First-principles data

Mo2Si2O7 [C2/m] | r2SCANh | largest atomic moment 1.71 μB | magnetisation 0.00 T
full-Heusler Rh2MnPb | DFT (r2SCAN) | largest atomic moment 4.08 μB | magnetisation 0.91 T | size of the spin polarisation at Fermi level 58 %; vs expt.: saturation moment per atom 1.03 μB (saturation magnetisation)
Gd3ScO6 [P21/c] | DFT (r2SCAN) (remark: the magnetic order is undecided) | largest atomic moment 6.85 μB | magnetisation 0.60 T | lead of parallel spins over the best other order -2 meV per magnetic atom
Ni5O8 [P2/m] | r2SCAN+U | largest atomic moment 1.65 μB | magnetisation 0.00 T | lead of parallel spins over the best other order -83 meV per magnetic atom
ScZrN2 [P63/mmc] | r2SCAN+rVV10 | largest atomic moment 0.20 μB | magnetisation 0.00 T | size of the spin polarisation at Fermi level 0.00 % | lead of parallel spins over the best other order -13 meV per magnetic atom
Mn3TaO8 [Immm] | hybrid DFT (HSE06) | largest atomic moment 3.26 μB | magnetisation 0.00 T | lead of parallel spins over the best other order -10 meV per magnetic atom
Li4Mo3CrSi4B4P16 [R3m] | hybrid DFT (HSE06) | largest atomic moment 1.47 μB | magnetisation 0.00 T
MgMn(BO3)2 [R-3] | r2SCAN+U | largest atomic moment 2.66 μB | magnetisation 0.00 T | lead of parallel spins over the best other order -1 meV per magnetic atom
V4CrC4 [I4/m] | DFT (r2SCAN) | largest atomic moment 2.26 μB | magnetisation 0.00 T | size of the spin polarisation at Fermi level 0.00 % | lead of parallel spins over the best other order -81 meV per magnetic atom
CuNi3O6 [Cmmm] | DFT (r2SCAN) | largest atomic moment 0.67 μB | magnetisation 0.12 T | size of the spin polarisation at Fermi level 67 %
Na3GaV2O4 [C2/m] | DFT (r2SCAN) | largest atomic moment 1.52 μB | magnetisation 0.00 T | size of the spin polarisation at Fermi level 0.00 % | lead of parallel spins over the best other order -37 meV per magnetic atom
Zn4MoO5 [P42/mmc] | r2SCAN+U | largest atomic moment 2.05 μB | magnetisation 0.00 T | lead of parallel spins over the best other order -420 meV per magnetic atom